DFT results

crystal	space group	case	functional	remark	theoretical smallest direct gap [eV]	observed
ilmenite-type LiAsO3	R-3	-1.6% biaxial strain in the (0001) plane	DFT-r2SCAN	-	4.883	-
CuAu-ordered GaInP2	P-4m2	+2.4% biaxial strain in the (001) plane	HSE06@PBE	-	1.568	unstrained GaInP2 (alloy, F-43m): band gap 1.9 eV (295 K)
tetragonal ordered Ba₀.₅Sr₀.₅HfO₃	P4/mmm, tetragonal	-	DFT-r2SCAN	-	4.525	-
BaPbLaPO6	F-43m	+1% biaxial strain in the (001) plane	AM05	-	2.783	-
tetragonal Ti₂SrPbO₆	P4/mmm, tetragonal	in the unit cell of BaSrTi₂O₆	DFT-HSE06	-	3.224	-
3R-molybdenum(IV) sulfide	R3m, rhombohedral	(0001) in-plane biaxial strain of +0.5%	PBE+D3(BJ)	-	1.717	-
trigonal ordered Cd₀.₅Zn₀.₅S₀.₈₇₅Se₀.₁₂₅	P3m1, trigonal	-	HSE06@PBE	-	2.095	-
Pb2SSe	R-3m	+0.75% biaxial strain in the (0001) plane	PW91	-	0.475	unstrained PbS0.5Se0.5 (alloy, Fm-3m): band gap 0.33 eV (300 K)
orthorhombic zirconium orthogermanate (ZrGeO₄)	Cmmm, orthorhombic	-	HSE06@PBE	-	3.066	-
rhombohedral B₂NP	R3m, rhombohedral	(0001) in-plane biaxial strain of +1%	HSE03	-	2.148	-
rhombohedral InScO₃	R3c, rhombohedral	-	DFT (LDA)	-	2.811	-
pyrochlore ytterbium dititanate	-	ε_biax = +4.5% in the (001) plane, all other strains zero	HSEsol	4f levels left out	3.799	-
trigonal VGaRb₄F₁₂	P3̄m1, trigonal	uniaxial [0001] strain of +3%, laterally clamped	DFT-HSE06	-	2.908	-
cubic WBa₃S₆	Fm3̄m, cubic	-	WC	doubtful: the gap is so narrow that the bands may be crossed or inverted	0.132	-
Ge5Si11	Pm	-0.5% biaxial strain in the (001) plane	PBE0@PBE	-	1.710	-
trigonal Zn₂CdS₃	P3m1, trigonal	-	HSE06+D3(BJ)	-	2.546	-
monoclinic CSnO₄	P2₁, monoclinic	-	DFT-PBE	-	1.827	-
triclinic NbTaY₃La₃O₁₄	P1, triclinic	(001) in-plane biaxial strain of +1.6%	SCAN	-	3.861	-
Th3P4-type trihafnium tetranitride	-	-	SCAN	-	1.306	band gap 2.05 eV (soft X-ray absorption and emission spectroscopy)
delafossite YCuO2	R-3m	+0.5% uniaxial strain along [0001]	DFT-PBE	-	2.713	-
hexagonal GeTiO₄	P6₃, hexagonal	in the unit cell of GeSiO₄	DFT-HSE06	-	6.431	-
hexagonal stannic oxide (SnO₂)	P6₄22, hexagonal	-	r2SCAN+D3(BJ)	-	2.688	SnO2 (rutile, P42/mnm): band gap 3.59 eV (direct forbidden)
zincblende cadmium(II) sulfide	-	+1% uniaxial strain parallel to [111]	DFT-HSE06	-	1.722	unstrained CdS (F-43m): band gap 2.5 eV
monoclinic Sn₃S₄Se₂	Cm, monoclinic	-	HSE06@PBE	-	1.737	-